Compound & Symmetry & Case & Theory & Remark & Result & expt. \\
\hline
orthorhombic Sc2Se2Te & Immm, orthorhombic & - & PBEsol & doubtful & mean electronic relative permittivity 12.28; long-wavelength refractive index (mean over directions) 3.503 & - \\
triclinic ZnCdMnNbO6 & P1, triclinic & non-spin-polarized & r2SCAN & - & lattice constant a 5.232 Å; lattice constant b 5.232 Å; lattice constant c 5.411 Å; density 6.577 g/cm³; mean distance to the nearest neighbour 1.962 Å & - \\
MoMnFeZn & F-43m & - & WC & - & density of states within about 0.2 eV of the Fermi level 0.915 states/eV per atom; mean Fermi velocity 1.819 10⁵ m/s; spin polarisation near the Fermi level -80.89 %; largest spin moment on one atom 0.771 μB & - \\
FeSiAl & I4mm & - & PBEsol & - & bulk modulus 163 GPa & - \\
tetragonal intermetallic Ti4CoCu8Al3 & P4/mmm, tetragonal & - & PBEsol & - & lattice constant a 2.874 Å; lattice constant c 25.40 Å; density 6.646 g/cm³; mean distance to the nearest neighbour 2.539 Å; shortest distance from Ti to its first shell of neighbours 2.618 Å; longest distance from Ti to its first shell of neighbours 3.242 Å & - \\
trigonal CuZnO2 (copper zinc oxide) & P3m1, trigonal & +2% uniaxial deformation along [1-100] & r²SCAN+rVV10 & - & density of states within about 0.2 eV of the Fermi level 0.695 states/eV per atom; mean Fermi velocity 2.132 10⁵ m/s & - \\
tetragonal ordered MgSe0.5S0.5 & P-4m2, tetragonal & -1% uniaxial deformation along [100] & r2SCAN & doubtful & hole mass (harmonic mean over directions) 0.682 m_e & - \\
tetragonal NpCuPO & P4/nmm, tetragonal & +1.6% uniaxial deformation along [001] & PBEsol & - & volume 14 Å³ per atom & unstrained NpCuPO (P4/nmm): volume 14.57 Å³/atom (100 K, diffraction) \\